First-principles data

With r2SCAN, we obtain for CoCu7In4 [P-3m1] an enthalpy of formation of 0.09 eV per atom.
With PET-OMat-S (machine-learned potential), we obtain for NiPtAg₂Cu₄ [P4/mmm] an enthalpy of formation of 0.04 eV per atom.
Calculations on Pt₂GePb [Pmn2₁] with WC (remark: doubtful: it includes the strain energy of another functional's geometry) yield an enthalpy of formation of -0.31 eV per atom.
With PBEsol, we obtain for LaYAl₂O₆ [I4̄2m] an enthalpy of formation of -3.40 eV per atom.
With PBE, we obtain for LaYGa₂S₆ [P4/mmm] (remark: doubtful: it includes the strain energy of another functional's geometry) an enthalpy of formation of -0.91 eV per atom.
Calculations on NbSiC₂ [P3m1] with AM05 (remark: doubtful: it includes the strain energy of another functional's geometry) yield an enthalpy of formation of 0.04 eV per atom.
With PBEsol, we obtain for Mg₃S₂Se [R3] an enthalpy of formation of -1.35 eV per atom.
Calculations on an isolated sheet of WMoTe₄ with PBE (remark: doubtful: it includes the strain energy of another functional's geometry) yield an enthalpy of formation of -0.18 eV per atom.
Calculations on HfMoN₂ [P3̄m1] (P3̄m1 ordering, 8% unlike pairs) with SCAN (remark: doubtful: it includes the strain energy of another functional's geometry) yield an enthalpy of formation of -0.97 eV per atom.
Calculations on Sr2HfZrO6 [P4/mmm] with PBEsol yield an enthalpy of formation of -3.42 eV per atom.
With PBE, we obtain for Heusler LuCu₂In an enthalpy of formation of -0.30 eV per atom.
With PBEsol, we obtain for Li3SbTe4 [Pm-3m] an enthalpy of formation of -0.29 eV per atom.
Calculations on Al₄PAs₂Sb [P3m1] with PBEsol yield an enthalpy of formation of -0.35 eV per atom.
Calculations on AlB₂N₃ [P6̄m2] with rev-vdW-DF2 yield an enthalpy of formation of -0.60 eV per atom.
Calculations on Ge₃Si₃N₈ [Pm] with PET-OMat-S (machine-learned potential) yield an enthalpy of formation of -0.60 eV per atom.
With PET-OMAD-S (machine-learned potential), we obtain for Sc₂PbS₄ [Pnma] an enthalpy of formation of -1.58 eV per atom.
Calculations on orthorhombic platinum monosilicide with r2SCAN yield an enthalpy of formation of -0.69 eV per atom. In experiments on PtSi (Pnma), the formation enthalpy is -120 kJ/mol (298.15 K).
With PBEsol, we obtain for TlIn [R-3m] an enthalpy of formation of 0.02 eV per atom.
Calculations on Ge₉Si [R3m] with PBEsol yield an enthalpy of formation of 0.01 eV per atom.
With PBEsol, we obtain for InGaSb₂ [P3m1] an enthalpy of formation of -0.06 eV per atom.
Calculations on Ta2O5 [Cmmm] with optB88-vdW yield an enthalpy of formation of -3.15 eV per atom. Measurements on Ta2O5 (β) find a formation enthalpy of -489 kcal/mol, or -3.029 eV/atom (powder, 298.15 K, combustion bomb calorimetry).
With r2SCAN, we obtain for Sn₃Ge₂C₉ [R3m] (remark: doubtful: it includes the strain energy of another functional's geometry) an enthalpy of formation of 1.03 eV per atom.
With SevenNet-l3i5 (machine-learned potential), we obtain for beta-SnS [Cmcm] (remark: doubtful: it includes the strain energy of another functional's geometry) an enthalpy of formation of -0.43 eV per atom. In the lab, SnS (Pnma) shows a formation enthalpy of -100 kJ/mol (298 K).
Calculations on Sr₂NiSn₂O₇ [P4̄2₁m] with PBE+U yield an enthalpy of formation of -2.21 eV per atom.
Calculations on HfZrS₃Se [P3m1] with rev-vdW-DF2 yield an enthalpy of formation of -1.63 eV per atom.
Calculations on Li2HOCl [Pnma] with PBE+D3(BJ) yield an enthalpy of formation of -1.73 eV per atom.
With PBEsol, we obtain for RuFe₃C₄ [R3] an enthalpy of formation of 0.49 eV per atom.
Calculations on Sn₂Mo₂S₃Te₅ [Pm] with LDA (remark: doubtful: it includes the strain energy of another functional's geometry) yield an enthalpy of formation of -0.31 eV per atom.
With PET-MAD-S 1.6 (machine-learned potential), we obtain for Cd₂InN [Cmcm] (remark: doubtful: it relaxed to a cell whose proportions differ from the given one's by over 8%) an enthalpy of formation of 0.33 eV per atom.
With PBE, we obtain for cadmium selenogallate [P1] (remark: doubtful: it includes the strain energy of another functional's geometry) an enthalpy of formation of -0.58 eV per atom.
Calculations on BePbAs₂ [R3m] with LDA yield an enthalpy of formation of 0.11 eV per atom.
Calculations on cubic perovskite caesium calcium fluoride [Pm3̄m] with PBEsol yield an enthalpy of formation of -3.49 eV per atom.